DFT results

Within DFT (PBE), a film, in (0001) orientation, of Fe (iron) (roughly 10 angstroms thick) (remark: doubtful) is found to have a DOS near EF (about ±0.2 eV) of 1.675 states/eV per atom.
Within DFT (PBE), the (010) surface of GaAl2P3 (Imm2) (11.6 Å film) is found to have a conduction band minimum below the vacuum level of 4.2 eV.
Neutral antisite Cu on the Al sublattice (Cu_Al) (site 3 of 3) in CuAl6 (C2/m) (35-atom cell, Al-rich growth conditions) was studied in PET-MAD-S 1.6 (machine-learned potential), where its E_form equals 0.1 eV.
Within DFT (PBEsol), a neutral missing Se atom (v_Se) in CdSe (cadmium selenide) (Cmc21) (biaxially strained by -0.8% in the (11-20) plane, supercell of 32 atoms, cadmium-rich) is found to have an E_form of 1.5 eV.
A neutral interstitial O atom (O_i) in YbSi (Cmcm) (32-atom cell, Si-rich growth conditions) was studied in SevenNet-0 (machine-learned potential), where its E_form equals -4.5 eV.
Within optB86b-vdW, neutral antisite S on the Mo sublattice (S_Mo) in WMoS2Se2 (P3m1) (24-atom host supercell, chemical potentials taken from the elemental phases) (remark: doubtful: it includes the strain energy of another functional's geometry) is found to have an E_form of 5.6 eV.
The (11-20) surface of InAlPSb (R3m) (6.3 Å film) was studied in RPBE, where its conduction band minimum below the vacuum level equals 4.6 eV.
Within DFT (PBEsol), Mg2SnGeO6 (R3) is found to have a CBM effective mass of 0.30 m₀.
A (100)-oriented surface of AgInSe2 (silver indium selenide) (P4/nmm) (5.9 Å thick) was studied in DFT (r2SCAN), where its DOS near EF (about ±0.2 eV) equals 0.573 states/eV per atom.
Measurements on SiO2 (quartz, P3121) find a mean surface energy of 0.78 J/m² (powder). Within DFT (PBE), a (0001)-oriented surface of α-quartz silica (P3121) (9.2 Å thick) is found to have a surface energy of 2.2 J/m2.
Within DFT (r2SCAN), a (110)-oriented surface of Fe3Co2Al (P4/mmm) (7.9 Å thick) is found to have a DOS near EF (about ±0.2 eV) of 0.651 states/eV per atom, a spin polarisation near the Fermi level of -59.40 % and a maximum atom-resolved spin moment of 3.094 μ_B.
Within DFT (PBE), a film, in (100) orientation, of RbGaF4 (thickness t ≈ 7 Å (ordered-cell indices), Br substitution at the outermost F sites) is found to have a conduction band minimum below the vacuum level of 2.7 eV.
Within DFT (PBEsol), In2PAs (Cm) (remark: doubtful: it includes the strain energy of another functional's geometry) is found to have a ΔHf of -0.2 eV per atom.
Within HSE06@PBE, a (110)-oriented surface of ZrSnS4 (Imma) (7.6 Å thick) is found to have a conduction band minimum below the vacuum level of 4.8 eV.
When CsW2O6 (Fd-3m) is measured, a = 10.321 Å (single crystal, 250 K, synchrotron single-crystal X-ray diffraction). CsW2O6 (Fd-3m) was studied in DFT (PBE), where its cell length a equals 10.45 Å, its crystal density equals 6.955 g/cm^3, its nearest-neighbor distance averaged over all atoms equals 2.098 Å and its average nearest-neighbor distance around Cs (CN = 6) equals 3.297 Å.
A neutral missing Cd atom (v_Cd) in half-Heusler CdCuSb (24-atom host supercell, chemical potentials taken from the elemental phases) was studied in DFT (PBE), where its E_form equals 0.2 eV.
Within DFT (PBE), a (11-20)-oriented surface of CuPt-ordered AlGaAs2 (10.0 Å thick) (remark: doubtful: it includes the strain energy of another functional's geometry) is found to have a surface energy of 0.6 J/m2.
Within DFT (PBEsol), Ni2TiO4 (Fd-3m) is found to have an atomic volume of 10 Å^3/atom.
In8Al4P10SbAs (Cm) was studied in HSE06@PBE, where its calculated electronic band gap equals 1.4 eV.
A neutral Si vacancy (next to 4 Ni) in CoNi3Si8 (Cmmm) (24-atom cell) was studied in DFT (PBE), where its avg. 1NN radial relaxation around the defect (+ outward, − inward) equals 0.033 Å and its max. displacement of host atoms equals 0.059 Å.
Within DFT-LDA, MgZnO2 (P4/mmm) is found to have an atomic volume of 9 Å^3/atom.
A (001)-oriented surface of FeRu (Fd-3m) (5.5 Å thick) was studied in optB88-vdW (remark: not the ground state), where its DOS near EF (about ±0.2 eV) equals 1.670 states/eV per atom, its spin polarisation near the Fermi level equals 0.85 % and its maximum atom-resolved spin moment equals 2.814 μ_B.
Sb substituting for Te (site 1 of 4) in W3MoSe4Te4 (Cm) (12.5% Sb) was studied in hybrid DFT (HSE06) (remark: doubtful), where its total magnetization of the cell equals 0.004 μ_B and its maximum atom-resolved spin moment equals 0.004 μ_B.
Within HSE06@PBE, a (110)-oriented surface of zincblende SiGe (H-passivated thin film, t = 21.8 Å) is found to have an ionization potential (IP) of 4.8 eV.